Simulation summary

- Mn2ZnAs2 (P-3m1): r²SCAN cohesive energy per atom 3.04 eV/atom
- rubidium-intercalated graphite (RbC8): r2SCAN+D3 cell length a 4.945 angstrom, b-axis lattice constant 8.565 angstrom, unit-cell parameter c 22.397 angstrom; vs experiment: a = 4.926, b = 8.532, c = 22.471 Å (X-ray diffraction, on the paper's own axes)
- wurtzite beryllium oxide: r2SCAN+D3 calculated E_g 8.67 eV; vs experiment: band gap 10.6 eV (wurtzite)
- alpha-diniobium carbide (Pnma): vdW-DF2 volume 14.9 Å³/atom
- SmBiW2O9 (Pnma): PBE0 volume 14.2 Å³/atom; vs experiment: volume 14.09 Å³/atom (293 K, diffraction)
- FeB-type LaSi (Pnma): r2SCAN0 magnetic moment per atom 0.24 μ_B/atom
- YNiSb (F-43m): BLYP calculated lowest direct bandgap 1.05 eV
- B2 cesium bromide: revTPSS volume 40.6 Å³/atom
- orthorhombic zinc silicon nitride (Pna2_1): r²SCAN cell length a 5.229 angstrom, b-axis lattice constant 6.251 angstrom, unit-cell parameter c 5.019 angstrom; vs experiment: a = 5.246, b = 6.28, c = 5.022 Å (powder XRD, on the paper's own axes)
- Cd2SiO4 (cadmium orthosilicate) (Fddd): revPBE G (polycrystalline average) 35.8 GPa, orientation-averaged Young's modulus 95.6 GPa, Poisson's ratio of a randomly oriented polycrystal 0.335, single-crystal elastic constant C11 136 GPa, single-crystal elastic constant C12 43.5 GPa, single-crystal elastic constant C13 112 GPa
- rhombohedral vanadium(III) oxide: optB88-vdW volume 9.8 Å³/atom; vs experiment: volume 9.88 Å³/atom (diffraction)
- TaCl3 (C2/m): B3LYP (remark: it relaxed far from the starting structure) magnetic moment per atom 0.00 μ_B/atom
- Ba3V4O13 (C2/c): HSE06+D3 (remark: of the electrons alone, at long wavelengths) real part of the refractive index 1.79, optical birefringence 0.0460
- orthorhombic zinc monoantimonide: rVV10 volume 25.9 Å³/atom; vs experiment: volume 24.41 Å³/atom (diffraction)
- Ag2WO4 (silver(I) tungstate) (Pnn2): HSE06 enthalpy of formation -1.26 eV/atom; vs experiment: Ag2WO4 (phase not stated): formation enthalpy -221.2 kcal/mol (298 K)
- Pd3Si (Pnma): PET-OMat (a learned potential that was trained on PBE), at its own relaxed structure and not DFT's volume 14.9 Å³/atom
- CaGa2O4 (calcium gallate) (Pna2_1): HSE06 ε(0) 11.0; vs experiment: CaGa2O4 (phase not stated): static permittivity 10.6 (ceramic, at microwave frequency, sintered at 1275 C)
- orthorhombic holmium cobaltite: HSE06 volume 10.0 Å³/atom; vs experiment: volume 10.27 Å³/atom (diffraction)
- PrNi5 (P6/mmm): r2SCAN+rVV10 cell length a 4.923 angstrom, unit-cell parameter c 3.914 angstrom; vs experiment: a = 4.95, c = 3.97 Å (Zn5Ca type)
- MoF5 (molybdenum pentafluoride) (C2/m): OFR2 enthalpy of formation -2.46 eV/atom; vs experiment: formation enthalpy -1385 kJ/mol
- Pb3BiV3O12 (Cc): r²SCAN enthalpy of formation -2.07 eV/atom
- rock salt silver(I) fluoride: r2SCAN+rVV10 enthalpy of formation -1.14 eV/atom; vs experiment: formation enthalpy -204.6 kJ/mol, or -1.06 eV/atom (298 K)
- Na7Co2O6 (C2/c): revPBE+D3 enthalpy of formation -1.28 eV/atom
- CaSi2B2O8 (Pnma): PBE ε(0) 7.8; vs experiment: static permittivity 6.74 (by parallel-plate capacitance, on a single crystal)